DFT results

tetragonal BaPd2P2 (P4/mmm) / PET-OMat-S (machine-learned potential) / mean atomic volume: 21.3 Å3/atom
cubic LaIn3 (Pm-3m) / DFT-PBEsol / mean atomic volume: 26.0 Å3/atom
orthorhombic Ge3C2 (Imm2) / DFT (LDA) / mean atomic volume: 13.4 Å3/atom
CdCl2-type NiCl2 / r2SCAN+rVV10 / mean atomic volume: 19.5 Å3/atom; vs measured: volume 20.31 Å³/atom (diffraction)
Rb2Sr2Cl3I3 (Pmmm) / PET-OMat-S (machine-learned potential) / mean atomic volume: 45.5 Å3/atom
MnFeCoGa (F-43m) / DFT-PBEsol / mean atomic volume: 11.3 Å3/atom
tetragonal MnFe4B2Ge (I4/mcm) / DFT-PBE / mean atomic volume: 10.2 Å3/atom
orthorhombic MoFeB2 (Pmc21), (100) biaxial strain, ε = -2% / DFT-PBEsol / mean atomic volume: 8.9 Å3/atom
zincblende GaP / DFT-PBE / mean atomic volume: 20.9 Å3/atom; vs measured: volume 20.24 Å³/atom (diffraction)
cubic Cu3AsS4 (P-43m) / DFT-PBE / mean atomic volume: 23.6 Å3/atom; vs measured: Cu3AsS4 (Pmn21): volume 18.27 Å³/atom (diffraction)
tetragonal Cd4SnSiO8 (I-4), under uniaxial strain of -0.75% in the [001] direction / PET-MAD-S 1.6 (machine-learned potential) / mean atomic volume: 14.7 Å3/atom
cubic NaKO (F-43m) / DFT-PBEsol / mean atomic volume: 18.0 Å3/atom
orthorhombic Hf2Zr2TiN5 (Immm) / PET-OMat-S (machine-learned potential) / mean atomic volume: 11.5 Å3/atom
trigonal MoCrC2 (P-3m1) / DFT (LDA) / mean atomic volume: 9.1 Å3/atom
rhombohedral Ga2NTe (R-3m) / PET-OMat-S (machine-learned potential) / mean atomic volume: 17.8 Å3/atom
orthorhombic TaWRu2 (Pmmm), at 15 GPa / DFT-PBEsol / mean atomic volume: 14.4 Å3/atom
orthorhombic CoCuSn8 (C222) / MACE-MPA-0 (machine-learned potential) / mean atomic volume: 23.5 Å3/atom
hexagonal AuAg2Sn (P-6m2) / SevenNet-l3i5 (machine-learned potential) / mean atomic volume: 22.6 Å3/atom
tetragonal BaAl4 (I4/mmm), (001) biaxial strain, ε = +4.5% / DFT-r2SCAN / mean atomic volume: 25.0 Å3/atom
cubic Ba3SrTe4 (Pm-3m) / MACE-MPA-0 (machine-learned potential) / mean atomic volume: 42.9 Å3/atom
tetragonal ZrO2 (P42/nmc) / DFT-r2SCAN / mean atomic volume: 11.3 Å3/atom; vs measured: volume 11.13 Å³/atom (diffraction)
Mn3Sn (P63/mmc), +1.6% biaxial strain in the (0001) plane / DFT-PBEsol / mean atomic volume: 13.5 Å3/atom
fluorite-type LuH2 (Fm-3m) / vdW-DF-cx / mean atomic volume: 10.2 Å3/atom; vs measured: volume 10.62 Å³/atom (diffraction)
cubic MgAg2La (Fm-3m) / PET-OMat-S (machine-learned potential) / mean atomic volume: 23.9 Å3/atom